| Formula | Symmetry | System | Method | Remark | Result | measured |
|---|---|---|---|---|---|---|
| HfZr2Ti3N6 | C2/m | - | PBEsol | - | electronic DOS in a window of about ±0.4 eV centered on the Fermi energy 0.414 states/eV per atom | - |
| CoS2 | Pa-3 | spins ferromagnetic | r2SCAN | - | electronic DOS in a window of about ±0.4 eV centered on the Fermi energy 0.334 states/eV per atom; DOS spin polarization near E_F 91.15 %; largest local magnetic moment (spin contribution) 0.940 μ_B | CoS2 (pyrite, Pa-3): ordered moment 0.9 μB (for Co, 2 K) |
| Ta4AlC3 MAX phase | - | - | PBEsol | - | electronic DOS in a window of about ±0.4 eV centered on the Fermi energy 0.303 states/eV per atom | - |
| NbMo3Se8 | Pmm2 | (001) biaxial strain, ε = -1.5% | PBE+D3(BJ) | doubtful | electronic DOS in a window of about ±0.4 eV centered on the Fermi energy 0.276 states/eV per atom | - |
| VSnTe4 | P-3m1 | - | PBE+D3(BJ) | - | electronic DOS in a window of about ±0.4 eV centered on the Fermi energy 0.750 states/eV per atom; DOS spin polarization near E_F 43.44 %; largest local magnetic moment (spin contribution) 1.514 μ_B | - |
| Zr4TaNbMo2N8 | Fmm2 | (001) biaxial strain, ε = +2% | PBE | - | electronic DOS in a window of about ±0.4 eV centered on the Fermi energy 0.353 states/eV per atom | - |
| NbNi9Al2 | P4/mmm | -1.5% [100] uniaxial strain | PW91 | doubtful | electronic DOS in a window of about ±0.4 eV centered on the Fermi energy 0.492 states/eV per atom | - |
| Mo2Cr2CN3 | P3m1 | - | r2SCAN | - | electronic DOS in a window of about ±0.4 eV centered on the Fermi energy 0.482 states/eV per atom | - |
| CsW2N6 | Fd-3m | - | PBE | - | electronic DOS in a window of about ±0.4 eV centered on the Fermi energy 1.013 states/eV per atom | - |
| TaWMo2Ge4Si4 | Imm2 | - | LDA | - | electronic DOS in a window of about ±0.4 eV centered on the Fermi energy 0.301 states/eV per atom | - |
| Cu12Sn2SiGe | Fmm2 | -1% biaxial strain in the (010) plane | PBE | - | electronic DOS in a window of about ±0.4 eV centered on the Fermi energy 0.257 states/eV per atom; ⟨σ_∥⟩ (tension positive) -1.574 GPa | - |
| Fe3PtPd4Ni4 | Pmm2 | sheared by +1.5% between the [100] and [010] axes | AM05 | - | electronic DOS in a window of about ±0.4 eV centered on the Fermi energy 0.963 states/eV per atom; DOS spin polarization near E_F -57.83 %; largest local magnetic moment (spin contribution) 3.278 μ_B | - |
| Pd3Bi2S2 | C2/m | with the lattice vectors of Ni3Bi2S2 | PBE | - | electronic DOS in a window of about ±0.4 eV centered on the Fermi energy 0.355 states/eV per atom | - |
| Ti3W3Al2C4 | P-3m1 | - | PBE | - | electronic DOS in a window of about ±0.4 eV centered on the Fermi energy 0.356 states/eV per atom; Voigt–Reuss–Hill shear modulus 143.2 GPa; polycrystalline Young's modulus (Hill) 349.1 GPa; elastic stiffness c11 399.8 GPa; elastic stiffness c12 119.4 GPa; elastic stiffness c13 119.7 GPa | - |
| Ti2WMoS8 | P3m1 | sheared by +1.2% between the [1-100] and [11-20] axes | rev-vdW-DF2 | - | electronic DOS in a window of about ±0.4 eV centered on the Fermi energy 0.198 states/eV per atom; strain energy 0.532 meV/atom; τ 0.780 GPa | - |
| Ni2AuSn | P4/mmm | - | LDA | - | electronic DOS in a window of about ±0.4 eV centered on the Fermi energy 0.632 states/eV per atom | - |
| IrNi2Cu | P4/mmm | - | optB88-vdW | - | electronic DOS in a window of about ±0.4 eV centered on the Fermi energy 1.471 states/eV per atom; DOS spin polarization near E_F -24.51 %; largest local magnetic moment (spin contribution) 0.500 μ_B | - |
| Co9Ag2Cu | Pm | +4.5% shear strain between [100] and [010] | PBEsol | - | electronic DOS in a window of about ±0.4 eV centered on the Fermi energy 0.967 states/eV per atom; DOS spin polarization near E_F -61.05 %; largest local magnetic moment (spin contribution) 1.683 μ_B; strain energy 5.455 meV/atom; τ 3.277 GPa | - |
| ordered CoGe0.25Si0.75 | P2_1 | under 10 GPa | r2SCAN | - | electronic DOS in a window of about ±0.4 eV centered on the Fermi energy 0.306 states/eV per atom | - |
| TaWSe4 | C2/m | +2% uniaxial strain along [001] | optB88-vdW | doubtful | electronic DOS in a window of about ±0.4 eV centered on the Fermi energy 0.459 states/eV per atom | - |
| Mn3PtZn4 | Cmmm | alternating spin-up and spin-down (100) planes | PBE | - | electronic DOS in a window of about ±0.4 eV centered on the Fermi energy 0.620 states/eV per atom; largest local magnetic moment (spin contribution) 3.402 μ_B | - |
| Mo3VS8 | Imm2 | - | GFN1-xTB (tight binding) | doubtful: it relaxed to a cell whose proportions differ from the given one's by over 8% | electronic DOS in a window of about ±0.4 eV centered on the Fermi energy 0.461 states/eV per atom | - |
| TiPO4 | Cmcm | +1% biaxial strain in (010), no Poisson relaxation | PBEsol | doubtful | electronic DOS in a window of about ±0.4 eV centered on the Fermi energy 0.275 states/eV per atom | - |
| Ba2LaAg3O7 | Pmmm | - | PBE | - | electronic DOS in a window of about ±0.4 eV centered on the Fermi energy 0.190 states/eV per atom | - |